Computed values

Within optB88-vdW, In6TeSSe4 in Cm (-1.2% biaxial strain in the (001) plane) is found to have a calculated band-gap energy of 0.80 eV.
tetragonal Zr<sub>3</sub>Ga<sub>2</sub> in P4/mbm, #127 (biaxially strained by +1.5% in the (001) plane) was studied in PBE, where its density of states within about 0.2 eV of the Fermi energy equals 1.010 states/eV per atom.
Within PBE+U, monoclinic Li<sub>4</sub>Mn<sub>5</sub>Sb<sub>3</sub>O<sub>16</sub> in Cm, #8 is found to have a highest spin moment of any atom of 4.610 Bohr magnetons.
wurtzite AlP in P6<sub>3</sub>mc, #186 was studied in PBEsol, where its calculated direct band gap equals 2.330 eV. When AlP (cubic, F-43m) is measured, the smallest direct gap is 3.6 eV (4.2 K, at Γ point).
trigonal B<sub>2</sub>NP in P3m1, #156 was studied in LDA, where its elastic modulus C<sub>33</sub> equals 684.2 GPa and its elastic modulus C<sub>44</sub> equals 177.6 GPa.
Within PBEsol, TiMoC2 in P4/mmm is found to have an E<sub>f</sub> of -0.51 eV atom⁻¹.
Within PET-OMat-S (machine-learned potential), trigonal Cd<sub>7</sub>ZnSe<sub>8</sub> in P3m1, #156 ([11-20], [0001] shear strain component = +3.6%) is found to have an E<sub>strain</sub> of 1.684 meV/atom and a τ of 0.516 GPa.
Within r2SCAN, α-Cr (at p = 3 GPa) is found to have an atomic volume of 11.1 Å³/atom. Experiment gives Cr (Im-3m) at ambient pressure a volume of 11.99 Å³/atom (diffraction).
trigonal MgGeN<sub>2</sub> in P3m1, #156 was studied in PET-OMat-S (machine-learned potential), where its elastic modulus C<sub>44</sub> equals 57.31 GPa, its Poisson's ratio (Voigt–Reuss–Hill average) equals 0.262, its polycrystalline P-wave velocity equals 7.232 km/s, its aggregate shear-wave velocity V<sub>S</sub> equals 4.107 km/s and its Debye temperature (elastic) equals 588.3 K.
Within rSCAN, Sn2AlTaO6 in P4/mmm is found to have an E<sub>f</sub> of -2.35 eV atom⁻¹.
Within PBE, SnZnTe2 in Cm is found to have an E<sub>f</sub> of -0.32 eV atom⁻¹.
hexagonal MnMoN<sub>2</sub> in P-6m2, #187 (at p = 12 GPa) was studied in PBEsol, where its net magnetization equals 0.00 μB per atom.
Within PBE+D3(BJ), hexagonal MoVS<sub>2</sub>Se<sub>2</sub> in P-6m2, #187 (biaxially strained by +1.2% in the (0001) plane) is found to have an atomic volume of 18.5 Å³/atom.
Within PBE+D3(BJ), monoclinic Pt<sub>3</sub>S<sub>2</sub>Se<sub>4</sub> in C2/m, #12 is found to have a bulk modulus K of 64 GPa.
YSc3InN5 in Cm (+2.4% uniaxial strain along [010]) was studied in PET-OMat-S+D3(BJ) (machine-learned potential), where its atomic volume equals 12.3 Å³/atom.
Within LDA, zinc-blende BP (biaxially strained by +0.75% in the (001) plane) is found to have an average ε<sub>∞</sub> of 9.189. When unstrained BP (zinc-blende, F-43m) is measured, the electronic permittivity is 8.2.
Within PBE, CoNiZnSn in P4mm (-2.4% biaxial strain in the (001) plane) is found to have a net magnetization of 0.18 μB per atom.
Within HSEsol, orthorhombic ZnSn<sub>3</sub>O<sub>4</sub> in Pmm2, #25 is found to have a calculated band-gap energy of 0.90 eV.
Within LDA, cubic Pb<sub>2</sub>TiBiO<sub>6</sub> in Fm-3m, #225 is found to have an E<sub>f</sub> of -1.89 eV atom⁻¹.
hcp Pt in P63/mmc was studied in MS2, where its density of states within about 0.2 eV of the Fermi energy equals 1.577 states/eV per atom.
Sn3SiC4 in P-43m was studied in PBEsol, where its static dielectric constant ε<sub>0</sub> equals 13.2.
tetragonal CaSn<sub>2</sub>ZnO<sub>4</sub> in P4mm, #99 was studied in PBE+D3(BJ), where its atomic volume equals 15.1 Å³/atom.
monoclinic NbAlBi in Cc, #9 was studied in PET-OMat-S (machine-learned potential) (remark: without LO-TO splitting), where its highest optical phonon frequency at Γ equals 301 cm-1.
orthorhombic Na<sub>3</sub>Sb in Pmm2, #25 was studied in PBEsol (remark: doubtful), where its density of states within about 0.2 eV of the Fermi energy equals 0.222 states/eV per atom and its ⟨v<sub>F</sub>⟩ equals 6.706 10⁵ m/s.